Q: What does HISS give for NbPt2Ni (I4/mmm)?
A: The V/N is 14.2 A^3/atom.

Task: estimate the DFT (PBEsol) result for trigonal CrTi2SiC4 (No. 156).
Answer: V/N 11.6 A^3/atom

Q: What does r²SCAN+D3(BJ)-ATM+SOC give for trigonal Ta2Sn2S7Se (No. 156) (at 2 GPa)?
A: The V/N is 20.6 A^3/atom.

Task: estimate the PET-OMAD-S (machine-learned potential) result for tetragonal AuCu2Li (No. 119).
Answer: V/N 12.9 A^3/atom

Q: What does DFT (r2SCAN) give for monoclinic americium(II) iodide (AmI2) (No. 14)?
A: The V/N is 41.1 A^3/atom.
Measurements on AmI2 (P21/c) find a volume of 41.68 Å³/atom (diffraction).

Task: estimate the PET-MAD-S 1.6 (machine-learned potential) result for monoclinic In4N3P (No. 6).
Answer: V/N 17.7 A^3/atom

Q: What does N12 give for cubic Nb6GaBi (No. 200)?
A: The V/N is 17.9 A^3/atom.

Task: estimate the PET-OMAD-S (machine-learned potential) result for tetragonal Pb3CdSe4 (No. 139) (at 4 GPa).
Answer: V/N 25.2 A^3/atom

Task: estimate the MACE-MPA-0 (machine-learned potential) result for HfMoCN (P3m1).
Answer: V/N 11.6 A^3/atom

Q: What does DFT (LDA) give for SrCu2O3 (Pmmn) (-0.8% biaxial strain in the (010) plane)?
A: The V/N is 12.5 A^3/atom.

Q: What does DFT (r2SCAN) give for orthorhombic Cu2HgSnSe4 (No. 42)?
A: The V/N is 24.7 A^3/atom.
When Cu2HgSnSe4 (I-42m) is measured, the volume is 24.25 Å³/atom (diffraction).

Q: What does DFT (r2SCAN) give for rhombohedral zirconium germanate (ZrGeO4) (No. 166)?
A: The V/N is 10.0 A^3/atom.
As measured, ZrGeO4 (I41/a) has a volume of 10.41 Å³/atom (diffraction).